* FeOCl-type titanium nitride iodide, 2D sheet, 2 layers: PBE+D3(BJ) cleaving energy 0.33 J m-2
* TaGe₂ (tantalum digermanide) (P3₂12): PBEsol length of lattice vector a 4.943 Å, unit-cell edge length c 6.743 Å
* WGeSi (I4mm), (110) surface, 11.6 Å film: PBE N(E) within ~0.2 eV of EF 0.602 states/eV per atom
* InSe (indium monoselenide) (Pnnm), (010) facet, 22.1 Å film: r²SCAN (remark: doubtful: it includes the strain energy of another functional's geometry) surface energy γ 0.68 J m-2
* MoSSe (P-3m1): PET-MAD-S 1.6+D3(BJ) (machine-learned potential) volume per atom 19.2 Å^3/atom
* Heusler Zn₂AgAu, neutral vacant Ag site (Va_{Ag}), 32-atom cell: BLYP N(E) within ~0.4 eV of EF 0.261 states/eV per atom
* SnO2 (P3221), (0001) surface, 10.4 Å film: LAK computed band gap Eg 2.30 eV; vs observed: bulk SnO2 (rutile, P42/mnm): band gap 3.5 eV
* Ge3Si (R3m), (11-20) surface, 9.8 Å film, hydrogen-capped: r²SCAN ionization energy 4.55 eV
* GaAl4P3As2 (R3m), (11-20) surface, 5.9 Å film: PBEsol surface energy γ 0.93 J m-2
* SnInLiO₄ (Pmc2₁), neutral vacant In site (Va_{In}), 28-atom cell: PBE0 computed E_LUMO − E_HOMO 0.000 eV, total spin magnetic moment of the cell 3 Bohr magnetons, maximum spin magnetic moment on a single atom 0.505 Bohr magnetons
* ZrHfS₄ (C2/m), 2D sheet, 2 layers: LDA (remark: doubtful) effective mass of electrons 0.44 m₀
* Ga₅InSe₆ (Cm), 2D sheet, 1 layer: r2SCAN+D3(BJ) heat of formation -0.62 eV/atom
* TiTaAl4 (Amm2), Sn substituting for Al (site 4 of 4), 1 in 24: revTPSS N(E) within ~0.4 eV of EF 0.451 states/eV per atom
* (112̄0) α-silver gallium oxide surface, 6.0 Å film: HSE06@PBE ionization energy 6.38 eV
* Heusler InAg₂Li (Fm3̄m), substitutional Mg impurity at the Ag site (Mg_{Ag}), 1 in 16: PBE length of lattice vector a 6.653 Å, mean dopant-site bond length (CN = 8) 2.958 Å, change in average atomic volume 0.728 %
* (112̄0) VTl₂CS surface (P6̄m2), 3.4 Å film: LDA electron affinity χ 3.57 eV
* (010) Al₂B₂N₃P surface (Cm), 6.7 Å film: PBEsol ionization energy 4.97 eV
* WN (tungsten mononitride) (P6₃mc), (101̄0) facet, 5.0 Å film: PW91 (remark: doubtful) N(E) within ~0.4 eV of EF 0.801 states/eV per atom
* LaSi₂TaO₈ (I4̄m2): PBEsol lowest q = 0 optical phonon frequency ν_opt (minus sign if imaginary) 101.2 cm^-1
* stishovite (SiO2) (P42/mnm): HSE06@PBE computed band gap Eg 7.15 eV; vs observed: optical gap 8.75 eV (single crystal, 290 K, optical absorption threshold)
* (100) CoTiZrSi₂ surface (I4̄m2), 5.6 Å film: PBEsol (remark: doubtful) N(E) within ~0.2 eV of EF 0.862 states/eV per atom, maximum spin magnetic moment on a single atom 0.403 Bohr magnetons
* Ta2CSe (P-6m2), (11-20) surface, 9.5 Å film: PBE average distance from each atom to its closest neighbor 2.286 Å, extent of the slab's atomic coordinates along the surface normal 8.873 Å, minimum distance between any two atoms 2.037 Å
* AuAlTe2 (R3m), (11-20) surface, 6.7 Å film: vdW-DF-cx (remark: doubtful: it includes the strain energy of another functional's geometry) surface energy γ 0.25 J m-2
* (0001) Cd₂SrP₂ surface (P3̄m1), 7.3 Å film: HSE06@PBE electron affinity χ 3.22 eV
* (100) BiMgK surface (P4/nmm), 7.3 Å film: r²SCAN average distance from each atom to its closest neighbor 3.126 Å, extent of the slab's atomic coordinates along the surface normal 5.194 Å, minimum distance between any two atoms 2.812 Å
* Zn3In2S6 (P3m1), neutral Zn vacancy (site 3 of 3), 33-atom cell, from the pure elements: SevenNet-0 (machine-learned potential) (remark: doubtful: it includes the strain energy of another functional's geometry) formation energy E_f 1.22 eV
* hexagonal sodium antimonide (P6₃/mmc): r²SCAN length of lattice vector a 5.319 Å, unit-cell edge length c 9.477 Å, ρ 2.728 g/cm^3, average distance from each atom to its closest neighbor 3.111 Å, mean nearest-neighbour (NN) distance of sodium for a coordination number of 9 3.368 Å; vs observed: a = 5.355, c = 9.496 Å (Na3As type), density 2.67 g/cm³ (hexagonal, calculated from crystal structure)
* Ga₂SeS (P6̄m2), substitutional Cl impurity at the S site (Cl_{S}), 1 in 8: rev-vdW-DF2 (remark: doubtful: the moment doesn't fit the electron count, so bands are partly filled on this k-mesh) total spin magnetic moment of the cell 0.556 Bohr magnetons, maximum spin magnetic moment on a single atom 0.044 Bohr magnetons
* NaLaS₂ (sodium lanthanum sulfide) (I4₁/amd), (110) facet, 8.1 Å film: HSE06@PBE computed band gap Eg 3.62 eV
* vacancy-ordered double perovskite cesium hexachlorotungstate(IV), (110) facet, 14.3 Å film: vdW-DF-C09 (remark: doubtful: it includes the strain energy of another functional's geometry) surface energy γ 0.29 J m-2
* In₂GeSiO₇ (Cm), neutral vacant O site (Va_{O}) (site 4 of 5), 33-atom cell: PBEsol average outward movement of the atoms coordinating the defect site -0.147 Å, largest displacement of a host atom 0.200 Å
* AlGaO₃ (R32), substitutional N impurity at the O site (N_{O}) (site 2 of 2), 4.17% N: PBE computed max. energy gap near EF 2.436 eV, computed E_LUMO − E_HOMO 0.850 eV; vs observed: AlGaO3 (alloy, R-3c): band gap 6.45 eV (film, XPS energy-loss onset)